Calculated properties

Task: estimate the r2SCAN+rVV10 result for trigonal Ba3 N8 O6 P6 in P-3.
Answer: elongation of the equilibrium morphology 1.11, ECS flatness 1, Wulff area ratio A_{hkl}/A_total for the dominant form 47 %, weighted surface energy of the Wulff shape 1.04 J/m², formation energy E_f of 5 nm NPs -1.749 eV per atom and sphericity of the Wulff shape 0.90

Q: What does DFT-HSE06 give for monoclinic Al1 As1 Ga2 Te3 in Pc?
A: The calculated Eg^dir is 1.07 eV and the calculated band gap in the presence of spin-orbit coupling is 0.92 eV.

Task: estimate the DFT-r2SCAN result for Ta2CH2 in P-3m1.
Answer: mass per unit volume 13.67 g/cm³, energy relative to competing phases 45 meV per atom, cohesive energy Ec 6.03 eV per atom and N(EF) 0.33 per eV per atom

Experiment gives TiO2 (brookite, Pbca) a mean surface energy of 1 J/m² (calorimetry).
Task: estimate the DFT-r2SCAN result for the (031) face of brookite (TiO2).
Answer: specific surface energy 0.98 J/m²

Q: What does DFT-r2SCAN give for orthorhombic Pd4 Sc5 Si6 in Immm?
A: The magnetization M is 0.00 Bohr magnetons per atom.

In experiments on LiNiPO4 (Pnma), the volume is 9.81 Å³/atom (diffraction).
Q: What does r2SCAN+U give for beta′-LiNiPO4?
A: The V/N is 9.6 Å³ per atom.

In experiments on Cu2O(SeO3) (cubic, P213), the bulk modulus is 74.8 GPa (quoted from earlier high-pressure experiment).
Task: estimate the DFT-r2SCAN result for monoclinic Cu2O(SeO3).
Answer: bulk modulus 60 GPa

Q: What does DFT-HSE06 give for rhombohedral O6 Sr3 W1 in R-3?
A: The calculated Eg is 4.77 eV.

Q: What does DFT-r2SCAN give for the (011) surface of SrZrSi2O7 in P21/c?
A: The specific surface energy is 1.15 J/m².

Task: estimate the r2SCAN+rVV10 result for AgZn2InS4 in I-42m.
Answer: V/N 21.6 Å³ per atom

Task: estimate the r2SCAN+rVV10 result for the (100) surface of CsAg2BiS3 in P21/c.
Answer: E_vac − E_VBM 5.21 eV

Q: What does r2SCAN+rVV10 give for 3R-TaSe2 in R3m?
A: The E_f is -0.94 eV per atom.

Q: What does DFT-r2SCAN give for tetragonal As1 Cd1 Pt5 in P4/mmm?
A: The mass per unit volume is 16.86 g/cm³, the energy relative to competing phases is -24 meV per atom, the cohesive energy Ec is 4.92 eV per atom and the N(EF) is 0.41 per eV per atom.

Q: What does DFT-r2SCAN give for M-DyNbO4?
A: The V/N is 12.3 Å³ per atom.

Q: What does DFT-HSE06 give for trigonal Se3 Sn2 in P-3m1?
A: The calculated Eg is 0.00 eV.

Experiment gives SrWO4 (I41/a) a bulk modulus of 64 GPa.
Task: estimate the r2SCAN, Reuss's bound at 300 K result for scheelite-type SrWO4.
Answer: BR (300 K, r2SCAN) 68.7 GPa

Task: estimate the r2SCAN+rVV10 result for hexagonal In1 Nb6 Se5 Te3 in P-6.
Answer: V/N 21.6 Å³ per atom

Q: What does DFT-r2SCAN give for the (201) face of monoclinic Ba1 Cu3 Sb2 in C2/m?
A: The specific surface energy is 0.57 J/m².

Task: estimate the RPA, on RPBE's structures result for the (11-20) face of NiAs-type PtBi.
Answer: ΔE_H* (RPA) -0.31 eV

Q: What does r2SCAN+rVV10 give for the (100) face of monoclinic Gd2 Os1 in P2_1/m?
A: The vacuum work function is 2.82 eV.

Task: estimate the r2SCAN+rVV10 result for orthorhombic Ga1 Rb3 Sb2 in Ibam.
Answer: V/N 40.5 Å³ per atom

Task: estimate the r2SCAN+rVV10 result for InSnO2 in R-3m.
Answer: V/N 15.6 Å³ per atom

Q: What does DFT-r2SCAN give for GdCu4Hg in F-43m?
A: The V/N is 15.4 Å³ per atom.

Q: What does DFT-r2SCAN give for the (010) face of orthorhombic Cd1 O24 Pb7 Ti4 Zr4 in Fmm2?
A: The specific surface energy is 1.00 J/m².